First-principles data

1. monoclinic V2Ti2C3 (010) (C2/m), 6.0 Å film: DFT-PBEsol net magnetic moment μ 0.16 Bohr magnetons per atom
2. HfTaSe (P4/nmm), sheet, 1 layer: rev-vdW-DF2 (remark: doubtful) near-Fermi-level density of states (DOS, window half-width ≈ 0.2 eV) 0.664 states/eV per atom
3. Zn3Pt, (100) slab, about 8 Å thick: hybrid DFT (HSE06) (remark: doubtful) vacuum work function 4.42 eV
4. tetragonal SnMgSb2 (I-42d), In_Mg, 1 in 10: OFR2 calculated max. energy gap near EF 0.354 eV, calculated E_LUMO − E_HOMO 0.000 eV
5. LiRhSe2 (P-3m1), (10-10) surface, 16.3 Å film: MS2 E_vac − E_VBM 5.44 eV
6. triclinic Na2Ge3P3 (P-1), Mg_Na (12-fold site), 1 in 8: PET-OMat-S (machine-learned potential) substitution energy E_sub 0.69 eV
7. tetragonal AlB2N2P (100) (I-4m2), 4.5 Å film: hybrid DFT (HSE06) (remark: doubtful) vacuum work function 4.86 eV
8. monoclinic W8PbTa7 (C2/m), close pair: r2SCAN+SOC near-Fermi-level density of states (DOS, window half-width ≈ 0.4 eV) 0.594 states/eV per atom
9. rhombohedral MgB2GeO6 (R-3), neutral Vac_B, 40-atom cell, from the pure elements: hybrid DFT (HSE06) energy of formation 10.93 eV
10. tetragonal Ni2YB2C (100) (I4/mmm), 5.3 Å film: DFT (r2SCAN) avg. NN distance rNN 1.824 angstrom, vertical distance between the film's topmost and bottommost nuclei 3.734 angstrom, shortest interatomic distance d_min 1.447 angstrom
11. tetragonal ZnTl2F4 (001) (I4/mmm), 20.7 Å film: GLLB-SC calculated band gap 6.64 eV
12. matlockite-type BaHCl: DFT-PBEsol volume 22.2 Å^3/atom; vs expt.: volume 23.32 Å³/atom (diffraction)
13. tetragonal AlMoTi2 (110) (P4/mmm), 11.4 Å film: DFT-PBEsol calculated band gap 0.00 eV
14. HfSnPtSe6, Pb substituting for Sn in a sheet, 1 in 4: DFT (r2SCAN) cell length a 6.523 angstrom, distance between the outermost atomic planes 3.043 angstrom, mean dopant-site bond length (CN = 6) 2.808 angstrom, relative variation of the area per atom 0.771 %
15. monoclinic Re5Ta2 (C2/m): DFT (r2SCAN) density 19.71 g/cm3, avg. NN distance rNN 2.690 angstrom, cell length a 9.487 angstrom, lattice constant b 4.417 angstrom, cell parameter along the c axis 5.224 angstrom, interaxial angle β in the conventional cell 95.48 °
16. monoclinic Ni2Co7Ir (100) (C2/m), 12.5 Å film: MACE-MPA-0 (machine-learned potential) surface energy per unit area 2.52 J/m²
17. LiSbF6 (R-3), Zn substituting for Li, 1 in 4: hybrid DFT (HSE06) (remark: doubtful) total magnetic moment per cell 0.000 μ_B, maximum atom-resolved spin moment 0.000 μ_B
18. Mg3In (P63/mmc), neutral In-on-Mg antisite, 24-atom cell, In-rich: DFT (LDA) (remark: doubtful: it includes the strain energy of another functional's geometry) energy of formation -0.12 eV
19. hexagonal InCu2Ba (10-10) (P6_3/mmc), 7.8 Å film: TASK calculated band gap 0.00 eV
20. tetragonal Al2CuCo2 (I4/mmm), neutral Vac_Cu, 25-atom cell: DFT-PBEsol near-Fermi-level density of states (DOS, window half-width ≈ 0.4 eV) 0.749 states/eV per atom, spin polarisation of the electronic states near the Fermi level -50.67 %, total magnetic moment per cell 11.99 μ_B, maximum atom-resolved spin moment 1.261 μ_B
21. rhombohedral CsIBr2 (11-20) (R-3m), 16.1 Å film: DFT-PBEsol calculated minimum direct band gap 1.947 eV
22. trigonal TiZr2HfN4 (P3m1), Sc_Zr (site 2 of 2), 1 in 8: hybrid DFT (HSE06) near-Fermi-level density of states (DOS, window half-width ≈ 0.4 eV) 0.204 states/eV per atom
23. rhombohedral Hg2CdMgTe4 (11-20) (R3m), 4.6 Å film: HSE12 calculated band gap 2.70 eV
24. monoclinic SnSi2Ge3 (110) (C2/m), 7.9 Å film, hydrogen-capped: HSEsol electron affinity 3.32 eV